Computed values

[r²SCAN] monoclinic ordered Hf₀.₅Ti₀.₅NbO₄ (Pm, No. 6), uniaxial [100] strain of +2.4%, laterally clamped: mean distance to the closest neighbouring atom = 2.008 Å, shortest Ti nearest-neighbour distance = 1.965 Å, distance from Ti to its farthest first-shell neighbor = 2.072 Å
[GGA-PBEsol] coesite (SiO2) (C2/c), -4.5% biaxial strain in the (001) plane, other dimensions held: computed direct band gap = 6.300 eV; vs lab value: unstrained SiO2 (P42/mnm): optical gap = 8.75 eV (single crystal, 290 K, optical absorption threshold)
[GGA-PBE] orthorhombic O₈Ta₃W (Pmmm, No. 47), ε_[100] = -0.8%, uniaxial: electronic DOS in a window of about ±0.4 eV centered on the Fermi energy = 0.425 states/eV per atom, total energy per atom referenced to zero strain = 0.759 meV/atom, uniaxial stress (tension positive) = -2.503 GPa
[r²SCAN] AlCV₂ MAX phase (P6₃/mmc, No. 194), ε_[0001] = +1%, uniaxial: avg. transverse strain εT = -0.237 %